Computed values

| Compound | Symmetry | System | Theory | Remark | Result | lab value |
|---|---|---|---|---|---|---|
| tetragonal Mg$_5$Zn$_3$O$_8$ | #139 | - | PBEsol | - | volume per atom 9.5 A^3/atom | - |
| cubic aluminum phosphide (110) | - | 17.4 Å film | PW91 | - | computed electronic band gap 1.18 eV | bulk AlP (F-43m): band gap 2.5 eV (4 K, excitonic edge of the indirect gap) |
| monoclinic Pt$_3$S$_2$Se$_4$ | #12 | neutral missing platinum atom (next to 4 S and 2 Se), 27-atom cell, from the pure elements | PBE+D3(BJ) | - | formation enthalpy 3.08 eV | - |
| Sc2InN3 | I4/mmm | - | PBE | - | computed largest energy gap near the Fermi level 0.568 eV; computed HOMO-LUMO gap 0.568 eV | - |
| monoclinic TaNbO$_5$ | #10 | - | PET-OMat-S (machine-learned potential) | - | volume per atom 18.2 A^3/atom | - |
| zinc-blende gallium nitride (110) | #216 | 15.9 Å film | optB86b-vdW | - | computed electronic band gap 1.57 eV | bulk GaN (zincblende, F-43m): band gap 3.3 eV (low temperature) |
| rhombohedral TiNbC$_2$ (11$\bar{2}$0) | #166 | 9.3 Å film | r2SCAN | - | work function 3.80 eV | - |
| triclinic In$_6$AlAs$_7$ | #1 | - | LDA | - | computed HOMO-LUMO gap 0.038 eV | - |
| rock-salt cadmium oxide | - | substitutional indium impurity at the cadmium site, 1 in 16 | LDA | - | cell parameter a 4.649 angstrom; average of the 6 shortest interatomic distances from the doping site 2.204 angstrom; change in cell volume per atom 0.552 % | - |
| Sr2SnS4 | Ama2 | neutral Sr vacancy (6-fold site), 28-atom cell, from the pure elements | PBE | - | formation enthalpy 6.91 eV | - |
| trigonal Te (tellurium) | #152 | iodine on a lattice site, 1 in 27 | PBE | doubtful: the k-mesh, or the interpolation on it, may be too coarse | cell parameter a 4.552 angstrom; c-axis length 6.119 angstrom; change in cell volume per atom -0.472 % | - |
| rhombohedral ZrTiN$_2$ | #166 | - | LDA | doubtful: it includes the strain energy of another functional's geometry | formation energy -2.35 eV per atom | - |
| alpha-zirconium monosilicide | #62 | substitutional aluminum impurity at the silicon site, under -1.6% of biaxial strain in the (001) plane, 12.5% Al | PBEsol | - | cell parameter a 6.837 angstrom; b lattice parameter 3.715 angstrom; c-axis length 5.367 angstrom; average of the 9 shortest interatomic distances from the doping site 2.715 angstrom; change in cell volume per atom 0.933 % | - |
| orthorhombic Pb$_2$NbTiO$_6$ | #25 | - | PBE | - | density of states within about 0.4 eV of the Fermi energy 0.245 states/eV per atom | - |
| CuAu-ordered AlInAs$_2$ | - | - | LDA | - | modulus of rigidity (Hill average) 34.28 GPa; isotropic Young's modulus in the Voigt–Reuss–Hill (VRH) scheme 87.96 GPa; energy relative to the composition-weighted average of InAs and AlAs in their F$\bar{4}$3m forms 9.863 meV/atom; Poisson's ratio from the Hill-averaged bulk and shear moduli 0.283; polycrystalline P-wave velocity 4.839 km/s; S-wave velocity of the polycrystalline material 2.662 km/s | - |
| VMn | Pm-3m | (110) surface, 8.0 Å film | PBE | doubtful | work function 4.49 eV | - |